[DFT-PBE] hexagonal YMgCu (P-62m): volume = 22 Å³ per atom
[DFT-r2SCAN] tetragonal W5Si2B (I4/mcm): energy of formation = -0.2 eV per atom
[DFT-r2SCAN] α-WB (I4_1/amd): density = 15.63 g/cm³, energy above competing phases = -62 meV/atom, cohesive energy = 7.46 eV/atom, states at Fermi level = 0.28 per eV per atom [measured: density 15.2 g/cm³ (298 K), cohesive energy 7.73 eV per atom (tetragonal, atomization energy from thermochemical data at 298 K)]
[DFT-r2SCAN] trigonal Nb2CBi (P-3m1): density = 9.26 g/cm³, cohesive energy = 6.07 eV/atom, states at Fermi level = 0.445 per eV per atom
[PBE with spin-orbit coupling in second variation] trigonal ScMnBi2 (P-3m1): orbital moment of the most magnetic atom in PBE = 0.096 μB
[r2SCAN+rVV10] PdPtBr4 (C2/c): net moment = 0.0 μB per atom
[r2SCAN+rVV10] tetragonal CuAl4P3S2 (I-4m2): density = 2.79 g/cm³, energy above competing phases = 17 meV/atom, cohesive energy = 4.40 eV/atom
[DFT-PBEsol] tetragonal LiCuFeF6 (P4_2nm): density = 4.06 g/cm³, states at Fermi level = 0.50 per eV per atom
[r2SCAN+rVV10] NpP (Fm-3m): largest atomic moment = 3.49 μB, magnetisation = 0.96 T, size of the spin polarisation at Fermi level = 50 %, lead of parallel spins over the best other order = 28 meV per magnetic atom [measured: ordered moment 2.2 μB (for Np)]
[r2SCAN, at 300 K with vibrations] tetragonal MoB: volume at 300 K with vibrations by r2SCAN = 10.38 Å³ per atom [measured: volume 10.23 Å³/atom (diffraction)]
[PBEsol+DMFT at 600 K] tetragonal Sr2MgMn2Bi2O2 (I4/mmm), double counting: following, kelvin: 600: magnetic ions' share of the states at the poorer edge of that gap = 16 %
[HSE06+D3] monoclinic ZrTiS4 (P2/m): computed band gap = 0.7 eV
[DFT-r2SCAN] tetragonal CsGa4As3Se2 (P-4m2): net moment = 0.0 μB per atom
[DFT-r2SCAN] monoclinic Co3MnS4 (Pm): volume = 19 Å³ per atom
[DFT-r2SCAN] triclinic CaWMoO7 (P1): volume = 16 Å³ per atom
[r2SCAN+U] monoclinic FePO4 (C2): volume = 19 Å³ per atom [measured: FePO4 (P3121): volume 13.73 Å³/atom (diffraction)]
[DFT-r2SCAN] orthorhombic CsSrBi (Pnma): net moment = 0.0 μB per atom
[DFT-r2SCAN] rhombohedral BaLaPt7 (R-3m): shear modulus = 59 GPa, Young's modulus = 158 GPa
[r2SCAN+U+rVV10] tetragonal MnF2 (I4_1/amd): energy of formation = -2.9 eV per atom [measured: MnF2 (P42/mnm): formation enthalpy -189 kcal/mol (single crystal, 298 K)]
[r2SCAN+U] rhombohedral Fe3MoO6 (R3): volume = 11 Å³ per atom
[r2SCAN+rVV10] Cs2NaPdCl6 (P4/mmm): net moment = 0.0 μB per atom
[DFT-r2SCAN] triclinic CaLaFe2O6 (P-1): density = 5.60 g/cm³, energy above competing phases = 7 meV/atom, cohesive energy = 5.76 eV/atom, states at Fermi level = 0.02 per eV per atom
[evGW0 from PBE] Li3As (P63/mmc): least direct gap by evGW0 = 2.92 eV
[DFT-r2SCAN] monoclinic LiCo2FeS4 (C2): largest atomic moment = 3.40 μB, magnetisation = 0.00 T
[DFT-HSE06] cubic SrGeO3 (Pm-3m): net moment = 0.0 μB per atom
[r2SCANh] tetragonal La4Ti3O9S3 (P4/nmm): computed least direct gap = 1.97 eV, density = 5.05 g/cm³, energy above competing phases = 78 meV/atom
[DFT-r2SCAN] orthorhombic AgMgPt2O6 (Cmmm): spin polarisation of a current along its best direction = 0.0 %, largest altermagnetic splitting = 0.00 eV, mean altermagnetic splitting = 0.000 eV
[HSEsol] rhombohedral RbLuSe2 (R-3m): computed band gap = 2.7 eV
[DFT-r2SCAN] rhombohedral Ag6Cr2O9 (R-3): volume = 14 Å³ per atom
[r2SCAN+U] orthorhombic RbVO2 (P2_12_12_1): density = 4.11 g/cm³
[DFT-r2SCAN] trigonal Sc2IrO6 (P-31m): density = 6.23 g/cm³, energy above competing phases = 142 meV/atom, cohesive energy = 5.90 eV/atom
[DFT-PBE] monoclinic LaTeBr (P2_1/c): net moment = 0.0 μB per atom